- HfLi4Zn in F-43m: SOGGA mean atomic volume 15 Å³ per atom
- manganese iron silicide (MnFe3Si4) in No. 146: v2-sregTM D(E) averaged from about 0.2 eV below to about 0.2 eV above E_F 0.497 states/eV per atom, spin polarisation in the vicinity of the Fermi level -62.98 %, largest atomic spin magnetic moment 0.842 Bohr magnetons
- intermetallic RuCo3Al4 in No. 123: PET-OMat-S (machine-learned potential) G_VRH 105.6 GPa, VRH Young's modulus 264.5 GPa, elastic constant C11 272.8 GPa, elastic constant C12 126.8 GPa, elastic constant C13 126.4 GPa, elastic constant C33 301.5 GPa
- In1 O3 Si1 in No. 162, -3% strain along [1-100], no Poisson relaxation: PET-OMAD-S (machine-learned potential) energy relative to the unstrained structure 8.810 meV per atom, uniaxial stress σ (positive in tension) -7.095 GPa
- magnesium silver chloride (MgAgCl3) in No. 11: DFT-PBEsol mean atomic volume 23 Å³ per atom
- C3 Hf3 N2 V2 in No. 139, fixed Hf3Nb2C3N2 cell: DFT-r2SCAN elastic constant C33 325.6 GPa, elastic constant C44 140.3 GPa, polycrystalline Poisson's ratio ν (Hill average) 0.192, longitudinal wave velocity of the polycrystalline aggregate 6.255 km/s, aggregate shear-wave velocity V_S 3.861 km/s, Debye temperature (elastic) 558.9 K
- calcium molybdenum oxide (CaMo2O4) in No. 141: PBEsol+DMFT highest long-lived on-site d-electron moment in the paramagnetic (PM) phase 1.316 Bohr magnetons, largest instantaneous d-electron local moment 1.985 Bohr magnetons
- cesium lanthanum tin oxide (CsLaSn2O6) in No. 123, -0.5% [001] uniaxial strain: DFT-r2SCAN (remark: doubtful) harmonic average of the effective mass of holes over crystal directions 2.155 m_e
- tantalum telluride (TaTe2) in No. 42: r²SCAN+D3(BJ) mean atomic volume 28 Å³ per atom [lab value: TaTe2 (C2/m): volume = 26.32 Å³/atom (diffraction)]
- intermetallic WCu8 in No. 139: PET-OMat-S (machine-learned potential) mean atomic volume 12 Å³ per atom
- intermetallic LaIrAg in No. 74: DFT-HSE06 lowest Γ-point phonon frequency excluding acoustic modes (imaginary reported as negative) 30.57 cm⁻¹
- MnFePtNi in Pmmm, at 1.5 GPa: TPSS net magnetization 0.0 μ_B/atom
- intermetallic Ag5NiSn2 in No. 160: DFT-PBEsol enthalpy of formation 0.0 eV per atom
- C2ZnN2Te2 in C2/m, at 0.5 GPa: HSE06+D3 (remark: doubtful: two programs disagree under rVV10) avg. 1NN shell distance (Te site) 2.063 Å
- molybdenum lead oxide (Mo3PbO8) in No. 71: r²SCAN+rVV10 net magnetization 0.3 μ_B/atom
- Ge5Si4C3 in Pm, +5.4% shear strain between [001] and [010]: MS2 theoretical E_gap 0.0 eV
- HfO in P-62m: DFT-PBEsol mean atomic volume 12 Å³ per atom
- In4B3P7 in Imm2: PET-MAD-S 1.6 (machine-learned potential) Debye temperature (elastic) 435.1 K
- IrZn2Ge in P63/mmc: rMS-RPBEl D(E) averaged from about 0.2 eV below to about 0.2 eV above E_F 0.190 states/eV per atom
- intermetallic Fe4PtPdNi2 in No. 65: EAM (force field) (remark: without LO-TO splitting) highest optical phonon frequency at Γ 277 cm⁻¹
- barium indium oxide (Ba3In2O6) in No. 139, -1.5% [100] uniaxial strain: DFT-HSE06 theoretical smallest direct gap 2.853 eV
- AlGa3TeSeS2 in P1: rev-vdW-DF2 (remark: doubtful: it relaxed to a cell whose proportions differ from the given one's by over 8%) mean atomic volume 25 Å³ per atom
- L21 Co2MnGa, +1.2% (001) biaxial strain: PET-OMat-S (machine-learned potential) mean atomic volume 12 Å³ per atom
- ordered KLi2Sb0.5As0.5 in No. 25: DFT-PBEsol mean atomic volume 25 Å³ per atom